Simulation summary

crystal, symmetry, system, theory, remark, V/N [Å3/atom], lab value
orthorhombic Cd2Mn2N, #65, -, PBE, -, 15.5, -
tetragonal Mg4CGe, #123, -, PBE, -, 18.1, -
trigonal Ge3Sn, #164, -, PET-MAD-S 1.6 (machine-learned potential), -, 26.1, -
hexagonal NbMg14Na, #187, -, MACE-MPA-0 (machine-learned potential), -, 22.7, -
rhombohedral AlGaN2, #160, -, PBE+rVV10L, -, 11.1, -
orthorhombic CdCaAsI, #25, at 1 GPa, SevenNet-0 (machine-learned potential), -, 36.9, -
monoclinic MoWZr2S8, #6, biaxially strained by +3% in the (001) plane, GFN1-xTB (tight binding), doubtful: it relaxed to a cell whose proportions differ from the given one's by over 8%, 20.0, -
HgZnS2, P3m1, at 1 GPa, MACE-MPA-0 (machine-learned potential), -, 23.0, -
cubic ScK3F6, #225, -, PBEsol, -, 17.8, -
trigonal Sn2SSe3, #156, -, LDA, -, 23.3, -
hexagonal Co4Mn3Lu2C3, #191, -, PBE, -, 11.3, -
austenite (Fe), -, -, r2SCAN, not the ground state; doubtful, 12.1, volume 11.89 Å³/atom (diffraction)
Sb4Se3Te3, C2/m, at 3 GPa, MACE-MPA-0+D3(BJ) (machine-learned potential), -, 27.3, -
tetragonal Tl2BC2, #139, -, PET-MAD-S 1.6 (machine-learned potential), -, 15.4, -
orthorhombic Sc4YN5, #71, biaxially strained by -3% in the (001) plane, PBE, -, 11.6, -
Ga7P4As2Sb, R3m, -, PBE, -, 22.9, -
trigonal Ni2CoSi6, #164, biaxially strained by -3% in the (0001) plane, GFN1-xTB (tight binding), doubtful: it relaxed to a cell whose proportions differ from the given one's by over 8%, 15.8, -
orthorhombic Co3La2, #64, +2.4% uniaxial strain parallel to [001], PET-OMat-S (machine-learned potential), -, 19.1, unstrained Co3La2 (Cmce): volume 19.59 Å³/atom (diffraction)
tetragonal LiInO, #123, biaxially strained by +0.5% in the (001) plane, PBE, -, 14.0, -
rhombohedral B2NP, #160, +1.6% uniaxial strain parallel to [0001], PET-MAD-S 1.6 (machine-learned potential), -, 8.9, -
MnP-type FeAs, #62, biaxially strained by -1.6% in the (001) plane, MACE-MPA-0 (machine-learned potential), -, 12.9, unstrained FeAs (Pnma): volume 13.81 Å³/atom (diffraction)
monoclinic Al3NPSb, #8, +1% uniaxial strain parallel to [100], PBEsol, -, 18.4, -
tetragonal Co6NbTa, #123, biaxially strained by +0.8% in the (001) plane, MACE-MPA-0 (machine-learned potential), -, 12.3, -
orthorhombic NbHf3O8, #25, -0.75% uniaxial strain parallel to [001], PBE, -, 11.1, -